Calculated properties

When tetragonal AuNi2MgN (No. 123) is calculated with r2SCAN+rVV10, the calculated VBM–CBM gap is 0.00 eV.
When cubic Sc$_3$InS (Pm-3m) is calculated with DFT-r2SCAN, the E$_{form}$ is -1.06 eV per atom.
When 1T-ZrTe2 (P-3m1) (+3% uniaxial strain along [11-20], other dimensions held) is calculated with r2SCAN+D3(BJ), the DOS within ~0.2 eV of E$_F$ is 0.180 states/eV per atom, the average electron speed at the Fermi level is 3.464 10⁵ m/s, the strain energy E$_s$ is 6.285 meV per atom and the axial stress under uniaxial loading (tensile positive) is 2.146 GPa.
When monoclinic KAgZn$_3$O$_4$ (Cm) ((010) in-plane biaxial strain of +1.6%) is calculated with DFT-PBEsol, the lowest zone-centre optic mode frequency (negative when imaginary) is -75.93 cm-1.
We ran SevenNet-l3i5 (machine-learned potential) on NbNi2Si3 (P-4m2) (on the lattice of VNi2Si3) (remark: without LO-TO splitting) and found that its highest-frequency Γ mode without LO–TO splitting is 449 cm-1.
When rhombohedral FeRu$_2$Al (R-3m) is calculated with DFT (LDA), the DOS within ~0.4 eV of E$_F$ is 0.811 states/eV per atom and the maximum atom-resolved spin moment is 2.639 μB.
When monoclinic Sr$_2$ScSbO$_6$ (C2/m) is calculated with DD-RSH-CAM+SOC, the calculated VBM–CBM gap is 7.50 eV.
When trigonal ZrTaAlC (P-3m1) is calculated with DFT-PBEsol, the DOS within ~0.2 eV of E$_F$ is 0.331 states/eV per atom, the modulus of rigidity (Hill average) is 112.3 GPa, the Young's modulus E in the Hill approximation is 273.4 GPa, the energy per atom referenced to the P63mc structure is 38.29 meV per atom, the Poisson's ratio from the Hill-averaged bulk and shear moduli is 0.218 and the aggregate compressional wave velocity V$_P$ is 6.104 km/s.
We ran DFT-HSE06 on tetragonal ordered Mg$_{0.5}$Zn$_{0.5}$PbAs$_2$ (I-4) and found that its average volume per atom is 27.8 A^3/atom.
When tetragonal La$_3$ZnIn$_2$ (P4/mmm) ((001) in-plane biaxial strain of +2.25%, no out-of-plane cell relaxation) is calculated with DFT-r2SCAN, the avg. NN distance r$_{NN}$ is 3.391 angstrom, the d$_{min}$(Zn–first shell) is 3.305 angstrom and the distance from zinc to the furthest atom in its first coordination sphere is 3.305 angstrom.
When orthorhombic CoNiAgIr (Pmm2) is calculated with r2SCAN+SOC, the DOS within ~0.2 eV of E$_F$ is 0.902 states/eV per atom, the maximum atom-resolved spin moment is 2.096 μB and the max. abs. orbital moment on a single atom is 0.109 μB.
We ran DFT-r2SCAN on rhombohedral SnCd$_3$SSe$_3$ (R3m) (external pressure of 1.5 GPa) and found that its average volume per atom is 22.8 A^3/atom.
We ran PET-OMAD-S (machine-learned potential) on tetragonal ordered CdS$_{0.4}$Te$_{0.6}$ (I-4m2) and found that its average volume per atom is 30.1 A^3/atom.
When trigonal Ge$_4$PbC$_3$ (P3m1) (lattice fixed to that of Ge$_4$SnC$_3$) is calculated with MACE-MPA-0 (machine-learned potential), the lowest zone-centre optic mode frequency (negative when imaginary) is 36.01 cm-1.
We ran mBEEF on orthorhombic PbTi$_2$SnO$_6$ (Amm2) and found that its average volume per atom is 14.0 A^3/atom.
When CsHgF (P4/nmm) is calculated with DFT-PBEsol, the c$_{13}$ is 10.32 GPa, the c$_{33}$ is 23.46 GPa, the c$_{44}$ is 4.81 GPa, the Poisson's ratio from the Hill-averaged bulk and shear moduli is 0.322, the aggregate compressional wave velocity V$_P$ is 2.033 km/s and the S-wave velocity of the polycrystalline material is 1.042 km/s.
When VNbGe4 (C2/m) is calculated with BEEF-vdW, the E$_{form}$ is -0.14 eV per atom.
When orthorhombic Ca$_2$CuNiIn$_4$ (Amm2) is calculated with DFT-r2SCAN, the calculated VBM–CBM gap is 0.00 eV.
We ran PET-OMAD-S (machine-learned potential) on rhombohedral Ti$_4$WV$_3$C$_4$ (R3m) (remark: without LO-TO splitting) and found that its highest-frequency Γ mode without LO–TO splitting is 740 cm-1.
We ran rMS-RPBEl on Ca2VO4 (I4/mmm) and found that its net magnetic moment μ is 0.14 μ_B/atom.
When LiPt2Au9 (P-3m1) is calculated with DFT (LDA), the DOS within ~0.4 eV of E$_F$ is 0.339 states/eV per atom.
When cubic TiTaNbAl (F-43m) is calculated with AM05, the DOS within ~0.2 eV of E$_F$ is 0.872 states/eV per atom and the average electron speed at the Fermi level is 2.992 10⁵ m/s.
When cubic ZrRuNiIn (F-43m) is calculated with DFT-r2SCAN, the lattice parameter along the a axis is 6.381 angstrom, the volumetric mass density is 9.350 g/cm3 and the avg. NN distance r$_{NN}$ is 2.763 angstrom.
When tetragonal BaRuAs (P4/nmm) is calculated with DFT-PBEsol, the electron-phonon resistivity at 300 K is 58.9 μΩ-cm.
We ran PET-OMAD-S (machine-learned potential) on hexagonal LiAgTe (P-6m2) (remark: without LO-TO splitting) and found that its highest-frequency Γ mode without LO–TO splitting is 174 cm-1.
When tetragonal MgO (P4$_2$/mnm) (uniaxial strain ∥ [110]: -0.5%) is calculated with PET-OMAD-S (machine-learned potential), the average volume per atom is 12.4 A^3/atom. In the lab, unstrained MgO (Fm-3m) shows a volume of 9.31 Å³/atom (296 K, diffraction).
We ran DFT-PBEsol on orthorhombic ordered RbTa$_{0.5}$Nb$_{0.5}$S$_3$ (Imm2) and found that its lattice parameter along the a axis is 7.233 angstrom, its b is 8.520 angstrom and its length of lattice vector c is 8.431 angstrom.
We ran rev-vdW-DF2 on Sr2AgZn (Amm2) (remark: without LO-TO splitting) and found that its highest-frequency Γ mode without LO–TO splitting is 150 cm-1.
When rhombohedral Zn$_2$BiSbO$_6$ (R-3) is calculated with DFT (LDA), the CBM effective mass is 0.32 mₑ.
We ran DFT-r2SCAN on TaMoPt2Al4 (Pmmm) and found that its E$_{form}$ is -0.52 eV per atom.
When monoclinic NaAgF$_2$ (P2$_1$/m) (under uniaxial strain of +2% in the [100] direction, other dimensions fixed) is calculated with DFT-PBEsol (remark: doubtful), the mean electronic dielectric constant ε$_∞$ is 3.313 and the directionally averaged long-wavelength refractive index is 1.820.
We ran rVV10 on HfSn2Te6 (R-3) (at 2 GPa) and found that its DOS within ~0.2 eV of E$_F$ is 0.759 states/eV per atom.